First-principles data

At the PBEsol with the coupling to phonons level, tetragonal LiPdH2 (I41/amd) shows a γ of 1.06 mJ/(mol K²).

At the derived from AMSET without the carriers' screening of phonons (r2SCAN's bands fitted to HSE06's, with spin-orbit coupling), and from the phonons' Boltzmann equation (r2SCAN+U) level, tetragonal Sr5Cu2O8 (I4/mmm) shows a dimensionless figure of merit at 600 K, optimized over hole concentration, with the phonon thermal conductivity scaled from 300 K of 0.060.

According to Boltzmann equation in PET-MAD, on a structure that the potential relaxed and DFT didn't, Ge2Ta2O9 (R-3c) (temperature: 300, grain: 20) has a direction-averaged κL for 20 nm grains at 300 K from the phonon BTE with an MLIP of 2.71 W/m·K.

According to r2SCAN+rVV10, orthorhombic SrWON2 (Pca21) has a calculated minimum direct energy gap of 1.21 eV.

At the r2SCAN, from the Fermi surface level, orthorhombic GaGe (Cmcm) shows a ⟨ħω_p⟩ of 7.42 eV.

Experiment gives Fe3Ge (Pm-3m) an ordered moment of 2.2 μB (for Fe, by magnetisation measurements) and a net moment of 1.65 μB/atom (by magnetisation measurements). According to revTPSS, L12 Fe3Ge has a largest atomic magnetic moment of 2.20 μB, a saturation magnetic polarisation Js of 1.62 T, a Fermi-level spin polarization magnitude of 50 % and a FM stabilisation energy against the most favourable competing order of 121 meV per magnetic atom.

According to G0W0 from r2SCAN (with r2SCAN's spin-orbit coupling added), Ge2O3 (R-3c) has a calculated minimum direct band gap (G0W0+SOC) of 4.62 eV and a lowest direct bandgap relative to the fundamental bandgap (one-shot GW with spin-orbit interaction) of 0.00 eV.

At the r2SCAN+rVV10 level, VCrB8 (P2/m) shows a V/N of 7.5 Å^3/atom.

At the r²SCAN level, CuBe2BSe4 (I-42m) shows a modulus of elasticity in shear of 56 GPa and an E-modulus of 139 GPa.

According to r²SCAN, monoclinic ZnGa12As2Se13 (Cm) has a B0 of 30 GPa.

At the first-order quasi-harmonic phonons in HSE06 (with r2SCAN's k-mesh correction) level, tetragonal Li2BeGeS4 (I-4) shows a vibrationally corrected HSE06 volume V at T = 300 K of 18.65 Å^3/atom and a HSE06 share of the thermal expansion from γ > 0 modes offset by γ < 0 modes at 300 K of 3 %.

According to r²SCAN, BaSrSi4 (P-3m1) has a D_calc of 3.81 g/cm^3, an energy relative to competing phases of 21 meV atom⁻¹, a cohesion energy of 4.17 eV/atom and a density of states at the Fermi level of 0.21 per eV per atom.

At the r²SCAN level, Ca2Hg11Pb5 (P-62m) shows an E_f of -0.14 eV/atom.

At the r²SCAN level, tetragonal Cu2In3Sn (P4/nmm) shows a V/N of 21.0 Å^3/atom.

At the r²SCAN level, tetragonal CaAlN (P4/nmm) shows a calculated band-gap energy of 0.00 eV.

Measurements on CaCr2O4 (Pnma) find an ordered moment of 2.88 μB (for Cr, 1.5 K, neutron powder diffraction). At the r2SCAN+U level, cubic CaCr2O4 (Fd-3m) shows a largest atomic magnetic moment of 2.50 μB, a saturation magnetic polarisation Js of 0.85 T and a FM stabilisation energy against the most favourable competing order of 2 meV per magnetic atom.